Calculated properties

Calculations on NH4RbCd2F6 in Pmn21 with hybrid DFT (HSE06) yield a theoretical lowest direct bandgap of 5.36 eV and a theoretical E_gap with SO coupling of 5.35 eV.
With hybrid DFT (HSE06), we obtain for Hf3NiS6 in Pnma a theoretical lowest direct bandgap of 1.35 eV and a theoretical E_gap with SO coupling of 1.28 eV.
Calculations on Ge2I2Te in R-3m with hybrid DFT (HSE06) yield a theoretical lowest direct bandgap of 1.67 eV and a theoretical E_gap with SO coupling of 1.42 eV.
Calculations on CdTe in P4/nmm with hybrid DFT (HSE06) yield a theoretical lowest direct bandgap of 1.19 eV. As measured, CdTe (F-43m) has a band gap of 1.44 eV.
With hybrid DFT (HSE06), we obtain for Gd3NO5Si in Cmc2_1 a theoretical lowest direct bandgap of 4.62 eV and a theoretical E_gap with SO coupling of 4.59 eV.
With hybrid DFT (HSE06), we obtain for Al2O3 in Pm a theoretical lowest direct bandgap of 4.72 eV. In experiments on Al2O3 (α, R-3c), the band gap is 8.8 eV (300 K).
Calculations on AsInMgTe in Pmn2_1 with hybrid DFT (HSE06) yield a theoretical lowest direct bandgap of 1.52 eV and a theoretical E_gap with SO coupling of 1.36 eV.
With hybrid DFT (HSE06), we obtain for Na22S31Sb7 in P1 a theoretical lowest direct bandgap of 1.43 eV.
With hybrid DFT (HSE06), we obtain for AlLi2O4Pr in I-42m (remark: 4f levels left out) a theoretical lowest direct bandgap of 6.46 eV.
With hybrid DFT (HSE06), we obtain for Cs2PbTe2 in Ibam a theoretical lowest direct bandgap of 2.16 eV and a theoretical E_gap with SO coupling of 1.80 eV.
Calculations on CuInZrS3 in Cmcm with hybrid DFT (HSE06) yield a theoretical lowest direct bandgap of 0.94 eV and a theoretical E_gap with SO coupling of 0.94 eV.
With DFT (r2SCAN), we obtain for AlPt2SbTi2 in P-4m2 a theoretical lowest direct bandgap of 0.86 eV.
Calculations on KBa2O(PO4) in I4/mcm with hybrid DFT (HSE06) yield a theoretical lowest direct bandgap of 4.49 eV and a theoretical E_gap with SO coupling of 4.47 eV.
With hybrid DFT (HSE06), we obtain for Nb8O21Sn in P2/c a theoretical lowest direct bandgap of 2.65 eV and a theoretical E_gap with SO coupling of 2.48 eV.
Calculations on apatite-type As3FO12Sr5 with hybrid DFT (HSE06) yield a theoretical lowest direct bandgap of 6.13 eV.
With hybrid DFT (HSE06), we obtain for CdSe4Y2 in Imma a theoretical lowest direct bandgap of 1.94 eV and a theoretical E_gap with SO coupling of 1.81 eV.
With hybrid DFT (HSE06), we obtain for Al2Ge5O13 in C2/c a theoretical lowest direct bandgap of 4.90 eV.
With hybrid DFT (HSE06), we obtain for ordered Ba0.5Sr0.5PtO3 in P31m a theoretical lowest direct bandgap of 3.72 eV.
With hybrid DFT (HSE06), we obtain for AgAlO4Zn2 in I-42m a theoretical lowest direct bandgap of 2.43 eV and a theoretical E_gap with SO coupling of 1.88 eV.
Calculations on Al2HgMg2Se6 in C2 with DFT (r2SCAN) yield a theoretical lowest direct bandgap of 2.13 eV.
With hybrid DFT (HSE06), we obtain for Ga2HfO5 in Cmcm a theoretical lowest direct bandgap of 5.23 eV.
Calculations on FNa3Po in Pm-3m with hybrid DFT (HSE06) yield a theoretical lowest direct bandgap of 2.61 eV and a theoretical E_gap with SO coupling of 1.79 eV.
With hybrid DFT (HSE06), we obtain for Pb3ZrO8 in C2/c a theoretical lowest direct bandgap of 1.78 eV, a theoretical E_gap with SO coupling of 1.79 eV, a density of 8.80 g/cc and an E_hull (compound itself excluded from the hull) of 25 meV atom⁻¹.
With r2SCANh, we obtain for AgH2PS in P4_2/m a theoretical lowest direct bandgap of 2.34 eV, a density of 3.14 g/cc and an E_hull (compound itself excluded from the hull) of 40 meV atom⁻¹.